Computed values

We ran HSE06@PBE on Ga2Al2As3P (Fmm2) and found that its computed E_g is 1.81 eV. When triclinic RbHInBP2O9 (No. 2) is calculated with HSE06@PBE, the computed E_g is 5.92 eV. We ran DFT-PBEsol on tetragonal ordered PtNiSi1.5Ge0.5 (No. 107) and found that its computed E_g is 0.00 eV. We ran HSE03 on a free-standing 2D crystal of rhombohedral NiBr2 (No. 166) (1 layer) (remark: doubtful: the run may have ended in a false, metastable or unconverged electronic or spin state) and found that its computed E_g is 3.05 eV. In experiments on NiBr2 (R-3m), the band gap is 3.4 eV (film, 1 layer, 6 K, constant-current STS). When a (110)-oriented tetragonal BeZnO2 surface (No. 122) (7.5 Å film) is calculated with HSE06@PBE, the computed E_g is 4.51 eV. When a (11-20)-oriented trigonal ordered Cd0.5Zn0.5Se surface (No. 156) (6.2 Å film) is calculated with DFT-r2SCAN, the computed E_g is 2.36 eV. As measured, bulk Cd0.5Zn0.5Se (alloy, F-43m) has a band gap of 2.1 eV (experimental value quoted from Adachi's 2009 compilation). We ran DFT-PBEsol on orthorhombic SnPb3CGe3 (No. 38) and found that its computed E_g is 0.00 eV. When a (100)-oriented tetragonal Li3AgCl3Br surface (No. 107) (10.3 Å film) is calculated with HSE06@PBE, the computed E_g is 4.18 eV. When a (010)-oriented monoclinic MgZn2S3 surface (No. 9) (17.2 Å film) is calculated with HSE06@PBE, the computed E_g is 3.91 eV. When a free-standing 2D crystal of tetragonal SnF4 (No. 139) (1 layer) is calculated with GLLB-SC, the computed E_g is 8.06 eV. We ran DFT-r2SCAN on hexagonal YH3O3 (P63/m) and found that its computed E_g is 4.59 eV. We ran DFT-PBEsol on a (100)-oriented monoclinic YSc2In2N5 surface (No. 12) (9.5 Å film) and found that its computed E_g is 0.00 eV. We ran DFT-r2SCAN on a (010)-oriented monoclinic InSc2BN4 surface (No. 8) (5.2 Å film) (remark: doubtful: the cells may differ in a second way, such as a distortion that only some of them made, so their differences needn't come from the stated change) and found that its computed E_g is 0.78 eV. We ran DFT-HSE06 on tetragonal Sn2PbO4 (No. 135) and found that its computed E_g is 0.94 eV. We ran HSE06@PBE on a free-standing 2D crystal of hexagonal BiTeCl (No. 186) (3 layers) and found that its computed E_g is 0.89 eV. Experiment gives bulk BiTeCl (polar hexagonal layered, P63mc) a band gap of 0.7 eV (optical spectroscopy). We ran revPBE on a (110) surface slab of GaAs (about 8 Å thick, with P for the outermost As) and found that its computed E_g is 1.11 eV. When a (001)-oriented monoclinic Ni3Sn2Sb2 surface (No. 12) (15.3 Å film) is calculated with DFT (LDA), the computed E_g is 0.00 eV. We ran HSE06@PBE on thortveitite-type In2Ge2O7 (No. 12) and found that its computed E_g is 3.76 eV. Experimentally, it has a band gap of 4.43 eV. When trigonal ordered Cd0.5Zn0.5S (No. 156) is calculated with HSE06@PBE, the computed E_g is 2.35 eV. When a (010)-oriented monoclinic Ga2AlAs2Sb surface (No. 8) (4.2 Å film) is calculated with HSE06@PBE, the computed E_g is 2.16 eV. We ran PBEsol+D3 on monoclinic Ga2AlAs3 (No. 9) and found that its computed E_g is 0.98 eV. When trigonal AuYS2 (No. 156) is calculated with DFT-r2SCAN, the computed E_g is 0.29 eV. When a (100)-oriented monoclinic Nb2S5 surface (No. 5) (7.8 Å film) is calculated with HSE06+D3(BJ), the computed E_g is 1.82 eV. When a (100)-oriented tetragonal ZrO2 surface (3.6 Å film) is calculated with DFT-r2SCAN, the computed E_g is 4.08 eV. When bulk ZrO2 (tetragonal, P42/nmc) is measured, the band gap is 5.8 eV.